Experiment gives PbTiO3 (tetragonal, P4mm) a density of 7.95 g/cm³ (single crystal, 293 K). PBEsol predicts that cubic lead(II) titanate (Pm-3m) (optimized from Pm-3m input geometry) (remark: doubtful) has a crystal density of 8.345 g/cm³.
PBEsol predicts that Pb3Ge2Se5 (R-3m) has a crystal density of 7.563 g/cm³, a mean nearest-neighbor separation of 2.905 Å, a lattice parameter a of 4.146 Å, a c of 51.40 Å and a ⟨d_NN⟩ (Se site, 6-fold coordination) of 2.947 Å.
PBE gives NbTaV2O8 (Pmmm) a crystal density of 6.202 g/cm³, a mean nearest-neighbor separation of 1.997 Å, a lattice parameter a of 2.998 Å, a b-axis length of 6.697 Å, a c of 6.718 Å and a ⟨d_NN⟩ (Ta site, 6-fold coordination) of 2.006 Å.
LDA predicts that Ge3SiS8 (R-3m) has a crystal density of 3.821 g/cm³, a mean nearest-neighbor separation of 2.341 Å, a lattice parameter a of 6.812 Å, a c of 16.30 Å and a ⟨d_NN⟩ (Ge site, 6-fold coordination) of 2.393 Å.
In experiments on CaSiO3 (phase not stated), the density is 2905 kg/m³, or 2.905 g/cm³. LDA gives CaSiO3 (monocalcium silicate) (Pnma) a crystal density of 4.326 g/cm³, a mean nearest-neighbor separation of 1.889 Å, a lattice parameter a of 5.013 Å, a b-axis length of 7.064 Å, a c of 5.036 Å and a ⟨d_NN⟩ (Si site, 6-fold coordination) of 1.781 Å.
PBE predicts that Sn3Si5Ge8 (Cm) (ordering with Cm symmetry, 46% of pairs unlike) has a crystal density of 4.510 g/cm³, a mean nearest-neighbor separation of 2.470 Å, a lattice parameter a of 13.69 Å, a b-axis length of 4.122 Å, a c of 14.29 Å and a cell angle beta (conventional cell) of 100.0 degrees.
r²SCAN gives ZrSi2O6 (C222) a crystal density of 2.631 g/cm³, a mean nearest-neighbor separation of 1.653 Å, a lattice parameter a of 5.165 Å, a b-axis length of 9.915 Å, a c of 5.999 Å and a ⟨d_NN⟩ (Zr site, 4-fold coordination) of 1.953 Å.
PBE predicts that Hf2V2WMo (C2/m) has a crystal density of 11.85 g/cm³, a mean nearest-neighbor separation of 2.768 Å, a lattice parameter a of 9.031 Å, a b-axis length of 5.296 Å, a c of 5.267 Å and a cell angle beta (conventional cell) of 124.8 degrees.
r²SCAN gives Sn2Sc2Se5 (Cm) a crystal density of 5.077 g/cm³, a mean nearest-neighbor separation of 2.716 Å, a lattice parameter a of 12.60 Å, a b-axis length of 5.732 Å, a c of 8.960 Å and a cell angle beta (conventional cell) of 133.1 degrees.
PBEsol predicts that MgZn2S2Se (Imm2) has a crystal density of 3.865 g/cm³, a mean nearest-neighbor separation of 2.373 Å, a lattice parameter a of 3.902 Å, a b-axis length of 3.924 Å, a c of 16.73 Å and a ⟨d_NN⟩ (Mg site, 4-fold coordination) of 2.484 Å.
PBE predicts that GeSn3O8 (C2/m) has a crystal density of 6.494 g/cm³, a mean nearest-neighbor separation of 1.990 Å, a lattice parameter a of 9.438 Å, a b-axis length of 6.328 Å, a c of 4.768 Å and a cell angle beta (conventional cell) of 90.24 degrees.
PBEsol predicts that Ni4SiHf3 (Pm) has a crystal density of 11.35 g/cm³, a mean nearest-neighbor separation of 2.477 Å, a lattice parameter a of 4.893 Å, a b-axis length of 3.963 Å, a c of 6.042 Å and a cell angle beta (conventional cell) of 94.34 degrees.
PBEsol gives NaLiAl2Se4 (C222_1) a crystal density of 3.300 g/cm³, a mean nearest-neighbor separation of 2.452 Å, a lattice parameter a of 9.136 Å, a b-axis length of 9.610 Å, a c of 9.164 Å and a ⟨d_NN⟩ (Se site, 2-fold coordination) of 2.392 Å.
PBEsol predicts that CoAg (P4/mmm) has a crystal density of 10.09 g/cm³, a mean nearest-neighbor separation of 2.640 Å, a lattice parameter a of 2.640 Å, a c of 3.938 Å and a ⟨d_NN⟩ (Ag site, 12-fold coordination) of 2.689 Å.
PBE predicts that CoRuGeSi (Pm) has a crystal density of 7.993 g/cm³, a mean nearest-neighbor separation of 2.391 Å, a lattice parameter a of 5.676 Å, a b-axis length of 3.033 Å, a c of 6.292 Å and a cell angle beta (conventional cell) of 90.79 degrees.
PBE predicts that Ba2RuTaO6 (Fm-3m) has a crystal density of 7.955 g/cm³, a mean nearest-neighbor separation of 2.194 Å, a lattice parameter a of 8.168 Å and a ⟨d_NN⟩ (Ru site, 6-fold coordination) of 2.071 Å.
When PdSi (Pnma) is measured, the density is 7.69 g/cm³ and a = 5.599, b = 3.381, c = 6.133 Å (diffraction, on the paper's own axes). PBE gives MnP-type palladium monosilicide (Pnma) a crystal density of 7.421 g/cm³, a mean nearest-neighbor separation of 2.456 Å, a lattice parameter a of 5.613 Å, a b-axis length of 3.471 Å, a c of 6.180 Å and a ⟨d_NN⟩ (Pd site, 10-fold coordination) of 2.683 Å.
PBEsol predicts that PbSi4C3Ge2 (P3m1) has a crystal density of 5.557 g/cm³, a mean nearest-neighbor separation of 2.105 Å, a lattice parameter a of 3.137 Å, a c of 17.56 Å and an average first-shell bond length around the Pb site of 2.399 Å.
PBEsol gives WPN3 (Amm2) a crystal density of 6.402 g/cm³, a mean nearest-neighbor separation of 1.710 Å, a lattice parameter a of 2.755 Å, a b-axis length of 5.341 Å, a c of 9.055 Å and a ⟨d_NN⟩ (W site, 5-fold coordination) of 2.014 Å.
PBE gives In2Al2As2SbP (P1) (P1 order with 67% unlike pairs) a crystal density of 4.485 g/cm³, a mean nearest-neighbor separation of 2.522 Å, a lattice parameter a of 7.363 Å, a b-axis length of 8.506 Å and a c of 10.40 Å.
When SrHfO3 (Pm-3m) is measured, a = 4.08 Å (E2_1 (perovskite type), listed as cubic, diffraction). When SrHfO3 (orthorhombic perovskite, Pnma) is measured, the density is 7.6 g/cm³. r²SCAN gives cubic perovskite strontium hafnium oxide a crystal density of 7.536 g/cm³, a mean nearest-neighbor separation of 2.223 Å, a lattice parameter a of 4.106 Å and a shortest Hf nearest-neighbor distance of 2.053 Å.
PBE gives Zn4Se3O (P-43m) a crystal density of 5.251 g/cm³, a mean nearest-neighbor separation of 2.233 Å, a lattice parameter a of 5.459 Å and a ⟨d_NN⟩ (Se site, 4-fold coordination) of 2.467 Å.
PBEsol gives Cr4GaInC2 (P-6m2) a crystal density of 7.540 g/cm³, a mean nearest-neighbor separation of 2.145 Å, a lattice parameter a of 2.891 Å, a c of 12.67 Å and a ⟨d_NN⟩ (In site, 12-fold coordination) of 2.860 Å.
PBE gives Cu2SnGeO6 (R3) a crystal density of 6.276 g/cm³, a mean nearest-neighbor separation of 1.979 Å, a lattice parameter a of 5.212 Å and a c of 13.99 Å.
In experiments on LiCl (Fm-3m), the density is 2.068 g/cm³ (single crystal, 295 K). r²SCAN predicts that LiCl (lithium chloride) (P6_3/mmc) has a crystal density of 2.014 g/cm³, a mean nearest-neighbor separation of 2.604 Å, a lattice parameter a of 3.524 Å, a c of 6.499 Å and a shortest Li nearest-neighbor distance of 2.604 Å.
r²SCAN gives Co3PtSi4 (R3) a crystal density of 8.753 g/cm³, a mean nearest-neighbor separation of 2.340 Å, a lattice parameter a of 6.351 Å, a c of 7.890 Å and a ⟨d_NN⟩ (Pt site, 13-fold coordination) of 2.614 Å.
rev-vdW-DF2 predicts that WPtSe2Te2 (P3m1) has a crystal density of 9.077 g/cm³, a mean nearest-neighbor separation of 2.613 Å, a lattice parameter a of 3.694 Å and a ⟨d_NN⟩ (W site, 6-fold coordination) of 2.685 Å.
Experimentally, VO2 (VO2(B), C2/m) at ambient pressure has a density of 4.05 g/cm³. PBE predicts that VO2(B) (C2/m) (at 3 GPa) has a crystal density of 4.069 g/cm³, a mean nearest-neighbor separation of 1.809 Å and a shortest V nearest-neighbor distance of 1.700 Å.
PBE predicts that Sc2PbZrO6 (P4/mmm) has a crystal density of 6.205 g/cm³, a mean nearest-neighbor separation of 2.153 Å, a lattice parameter a of 3.958 Å, a c of 8.276 Å and a ⟨d_NN⟩ (Zr site, 12-fold coordination) of 2.626 Å.
PBEsol predicts that RbI3 (I4/mmm) has a crystal density of 4.739 g/cm³, a mean nearest-neighbor separation of 3.350 Å, a lattice parameter a of 4.737 Å, a c of 14.56 Å and a ⟨d_NN⟩ (I site, 4-fold coordination) of 3.350 Å.
PBE gives Mo3N2 (R-3m) a crystal density of 9.214 g/cm³, a mean nearest-neighbor separation of 2.156 Å, a lattice parameter a of 2.833 Å, a c of 24.57 Å and an average first-shell bond length around the Mo site of 2.174 Å.
PBE predicts that Ba2ZrTiO6 (Fm-3m) has a crystal density of 6.029 g/cm³, a mean nearest-neighbor separation of 2.199 Å, a lattice parameter a of 8.250 Å and a ⟨d_NN⟩ (Ba site, 12-fold coordination) of 2.917 Å.